Computed values

| crystal | symmetry | case | functional | remark | result | experimental value |
|---|---|---|---|---|---|---|
| wurtzite GaN | P63mc | at 4 GPa | GFN1-xTB (tight binding) | - | atomic volume 12.5 Å^3/atom | GaN (P63mc) at ambient pressure: volume 11.52 Å³/atom (diffraction) |
| ScGa2Al3N6 | Cm | - | PBE | - | atomic volume 11.6 Å^3/atom | - |
| ordered In0.5Ga0.25Al0.25P | P1 | P1 configuration, 50% heteroatomic pairs | PBEsol | - | energy relative to the Cm ordering with 46% unlike pairs -8.511 meV atom⁻¹ | - |
| HfTi2MoSi4 | Pmm2 | - | MACE-MPA-0 (machine-learned potential) | without LO-TO splitting | highest-frequency Γ mode without LO–TO splitting 362 1/cm | - |
| monoclinic ZrO2 | P21/c | -1.5% biaxial strain in the (010) plane | HSE06@PBE | - | calculated minimum direct energy gap 5.890 eV | unstrained ZrO2 (monoclinic, P21/c): smallest direct gap 5.3 eV (electron energy loss spectroscopy) |
| Ta4VC5 | C2/m | - | PBE | - | ΔE_f -0.60 eV per atom | - |
| ordered Mg0.5Zn0.5 | P-6m2 | - | PBEsol | - | near-Fermi-level density of states (DOS, window half-width ≈ 0.2 eV) 0.319 states/eV per atom; Fermi-surface average of v_F 11.13 10⁵ m/s | - |
| NbRuO4 | Cmmm | - | PET-OMat-S (machine-learned potential) | - | atomic volume 11.5 Å^3/atom | - |
| GeSb2Te4 | - | sheet | LDA (VWN) | - | calculated minimum direct energy gap 0.521 eV | - |
| HInO2 | Pmn2_1 | under biaxial strain of -1.2% in the (001) plane | PBE | doubtful | directional harmonic mean hole mass ⟨1/m_h*⟩⁻¹ 1.402 m_e | - |
| YSc2AlN4 | C2 | under biaxial strain of +0.75% in the (100) plane | PBEsol | doubtful: the gap is so narrow that the bands may be inverted | average electron effective mass 0.27 m_e | - |
| Fe3NiSb4 | P2/m | - | PBEsol | doubtful | average distance from the Sb site to the atoms in its nearest-neighbour shell 2.697 angstrom | - |
| ordered Hf0.25Zr0.75N | Cmmm | +1.6% biaxial strain parallel to (010), zero out-of-plane strain | PBE | - | near-Fermi-level density of states (DOS, window half-width ≈ 0.2 eV) 0.353 states/eV per atom; E_strain 11.57 meV atom⁻¹; average in-plane normal stress (+ tensile, − compressive) 9.392 GPa | - |
| CdHg2S3 | P3m1 | - | PBEsol | without LO-TO splitting | highest-frequency Γ mode without LO–TO splitting 284 1/cm | - |
| Th5Sn3 | P6_3/mcm | - | SevenNet-l3i5 (machine-learned potential) | - | compression modulus 66 GPa | - |
| ordered ZnS0.5Se0.5 | Cm | - | PBEsol | - | lattice parameter a 14.41 angstrom; unit-cell parameter b 3.883 angstrom; c-axis length 9.268 angstrom; density ρ 4.827 g/cc; average nearest-neighbour interatomic distance 2.353 angstrom; angle between the a and c axes of the conventional cell 105.7 degrees | - |
| Cu2OSe | P-4m2 | +6.75% shear, axes [100] and [001] | PBE | - | near-Fermi-level density of states (DOS, window half-width ≈ 0.2 eV) 0.443 states/eV per atom; Fermi-surface average of v_F 4.552 10⁵ m/s; E_strain 0.606 meV atom⁻¹; shearing stress 0.228 GPa | - |
| GaAl2AsSb2 | P3m1 | - | PBEsol | - | calculated band gap 0.18 eV | - |
| ordered Mg0.75Zn0.25O | P-43m | under biaxial strain of -0.5% in the (001) plane | PET-OMat-S (machine-learned potential) | - | atomic volume 12.2 Å^3/atom | - |
| CeOS | F-43m | - | PBE | without LO-TO splitting | highest-frequency Γ mode without LO–TO splitting 310 1/cm | - |
| clausthalite (lead selenide) | - | under biaxial strain of +2% in the (111) plane | GFN1-xTB (tight binding) | - | atomic volume 26.3 Å^3/atom | unstrained PbSe (Fm-3m): volume 28.67 Å³/atom (298 K, diffraction) |
| GaAl5P6 | Cm | -2.4% uniaxial strain parallel to [010] | PBEsol | - | atomic volume 20.2 Å^3/atom | - |
| ordered Ge0.25Si0.75O2 | C2 | under an applied pressure of 16 GPa | r2SCAN | without LO-TO splitting | highest-frequency Γ mode without LO–TO splitting 1143 1/cm | - |
| NbCo2 | Fd-3m | - | WC | - | near-Fermi-level density of states (DOS, window half-width ≈ 0.2 eV) 1.548 states/eV per atom | - |